Calculated properties

Compound & Space group & System & Functional & Remark & Result & experiment \\
\hline
CaB$_{12}$Sn & Fm$\bar{3}$m & - & rev-vdW-DF2 & - & calculated largest spacing between adjacent energy levels near the Fermi level 0.357 eV; calculated ε(lowest unoccupied) − ε(highest occupied) 0.357 eV & - \\
MgO$_{2}$ & Pa$\bar{3}$ & Pt$_{Mg}$, 12.5% Pt & r2SCAN0 & doubtful: the cells may differ in a second way, such as a distortion that only some of them made, so their differences needn't come from the stated change & calculated largest spacing between adjacent energy levels near the Fermi level 3.205 eV; calculated ε(lowest unoccupied) − ε(highest occupied) 3.205 eV & MgO2 (Pa-3): optical gap 4.41 eV (nanostructure, UV-Vis absorption) \\
β-CoSO$_{4}$ & - & - & revPBE0 & not the ground state & calculated largest spacing between adjacent energy levels near the Fermi level 5.698 eV; calculated ε(lowest unoccupied) − ε(highest occupied) 5.698 eV; maximum site-projected spin moment 2.703 μB & ordered moment 3.2 μB (β, powder, for Co, non-collinear antiferromagnetic state, low temperature, neutron diffraction) \\
In$_{2}$CdO$_{4}$ & I4$_{1}$/amd & Se$_{Cd}$, 1 in 4 & HSE06 hybrid DFT & - & calculated largest spacing between adjacent energy levels near the Fermi level 1.091 eV; calculated ε(lowest unoccupied) − ε(highest occupied) 1.020 eV & - \\
Al$_{4}$InCuO$_{8}$ & F$\bar{4}$3m & - & HSE06 hybrid DFT & doubtful & calculated largest spacing between adjacent energy levels near the Fermi level 1.636 eV & - \\
In6AlP6As & R3m & Zn substituting for In (site 1 of 6), 1 in 18 & HSE06 hybrid DFT & - & calculated largest spacing between adjacent energy levels near the Fermi level 1.320 eV; calculated ε(lowest unoccupied) − ε(highest occupied) 0.000 eV & - \\
MgCd2Zn3Se6 & P3m1 & neutral Se vacancy (site 2 of 6), 36-atom cell & PBEsol0 & - & calculated largest spacing between adjacent energy levels near the Fermi level 2.698 eV; calculated ε(lowest unoccupied) − ε(highest occupied) 2.698 eV & - \\
tetragonal YNbO4 & I41/a & - & PBEsol0 & - & calculated largest spacing between adjacent energy levels near the Fermi level 6.314 eV; calculated ε(lowest unoccupied) − ε(highest occupied) 6.314 eV & YNbO4 (monoclinic fergusonite, C2/c): band gap 4.55 eV (powder, UV-vis diffuse reflectance) \\
Nb$_{2}$Ba$_{2}$O$_{7}$ & Cmc2$_{1}$ & Zr$_{Nb}$ (6-fold site), 1 in 8 & HISS & doubtful & calculated largest spacing between adjacent energy levels near the Fermi level 2.709 eV & - \\
ordered AgGaSe$_{0.5}$Te$_{1.5}$ & C2 & Sb$_{Te}$ (site 2 of 2), 1 in 12 & DD-r2SCANH & - & calculated largest spacing between adjacent energy levels near the Fermi level 0.509 eV; calculated ε(lowest unoccupied) − ε(highest occupied) 0.441 eV; total magnetization of the cell 0.999 μB; maximum site-projected spin moment 0.378 μB & - \\
AgBC$_{4}$N$_{4}$ & P$\bar{4}$3m & Zn$_{Ag}$, 25% Zn & DFT-LDA & - & calculated largest spacing between adjacent energy levels near the Fermi level 3.845 eV; calculated ε(lowest unoccupied) − ε(highest occupied) 0.000 eV & - \\
ScInAlN3 & P3m1 & - & r2SCANh & - & calculated largest spacing between adjacent energy levels near the Fermi level 1.965 eV; calculated ε(lowest unoccupied) − ε(highest occupied) 1.965 eV & - \\
ordered MgGe$_{0.5}$Si$_{0.5}$O$_{3}$ & P2$_{1}$/c & neutral Si$_{Mg}$, 40-atom cell & r2SCAN+D3(BJ) & - & calculated largest spacing between adjacent energy levels near the Fermi level 3.408 eV; calculated ε(lowest unoccupied) − ε(highest occupied) 1.429 eV & - \\
Sn2GeSi & I-42d & neutral Ge-on-Sn antisite, 32-atom cell & HISS+SOC & - & calculated largest spacing between adjacent energy levels near the Fermi level 0.736 eV; calculated ε(lowest unoccupied) − ε(highest occupied) 0.736 eV & - \\
WZnSrBaO$_{6}$ & F$\bar{4}$3m & neutral V$_{Ba}$, 40-atom cell & r2SCAN meta-GGA & - & calculated largest spacing between adjacent energy levels near the Fermi level 3.405 eV; calculated ε(lowest unoccupied) − ε(highest occupied) 0.000 eV & undoped WZnSrBaO6 (Fm-3m): band gap 3.5 eV (powder, 295 K, diffuse reflectance) \\
Cd4SSe2Te & I-42m & - & r2SCAN meta-GGA & - & calculated largest spacing between adjacent energy levels near the Fermi level 1.091 eV; calculated ε(lowest unoccupied) − ε(highest occupied) 1.091 eV & - \\
NbSrNO$_{2}$ & Ima2 & - & PBE0 & - & calculated largest spacing between adjacent energy levels near the Fermi level 3.349 eV; calculated ε(lowest unoccupied) − ε(highest occupied) 3.349 eV & NbSrNO2 (phase not stated): band gap 1.8 eV \\
HfSrP$_{2}$O$_{8}$ & C2/m & - & HSE06 hybrid DFT & - & calculated largest spacing between adjacent energy levels near the Fermi level 6.612 eV; calculated ε(lowest unoccupied) − ε(highest occupied) 6.612 eV & - \\
Pb2AlTaO6 & Fm-3m & neutral O interstitial, 30-atom cell & GGA-PBEsol & - & calculated largest spacing between adjacent energy levels near the Fermi level 2.437 eV; calculated ε(lowest unoccupied) − ε(highest occupied) 2.437 eV & - \\
PtTiO$_{4}$ & I4$_{1}$md & - & r2SCAN+D3(BJ)-ATM & - & calculated largest spacing between adjacent energy levels near the Fermi level 1.034 eV; calculated ε(lowest unoccupied) − ε(highest occupied) 1.034 eV & - \\
Zn$_{3}$SSe$_{2}$ & I$\bar{4}$m2 & - & r2SCAN50 & - & calculated largest spacing between adjacent energy levels near the Fermi level 5.242 eV; calculated ε(lowest unoccupied) − ε(highest occupied) 5.242 eV & - \\
HfBaAs$_{2}$O$_{8}$ & C2/m & Cl$_{O}$ (site 2 of 3), 1 in 24 & HSE06 hybrid DFT & - & calculated largest spacing between adjacent energy levels near the Fermi level 2.224 eV; calculated ε(lowest unoccupied) − ε(highest occupied) 1.847 eV; total magnetization of the cell 1 μB; maximum site-projected spin moment 0.254 μB & - \\
VMgO$_{3}$ & Cmcm & Cd$_{V}$, 1 in 8 & GGA-PBEsol & doubtful & calculated largest spacing between adjacent energy levels near the Fermi level 1.275 eV & - \\
ScLuY$_{2}$O$_{6}$ & P$\bar{6}$m2 & - & HSE06 hybrid DFT & - & calculated largest spacing between adjacent energy levels near the Fermi level 4.859 eV; calculated ε(lowest unoccupied) − ε(highest occupied) 4.859 eV & - \\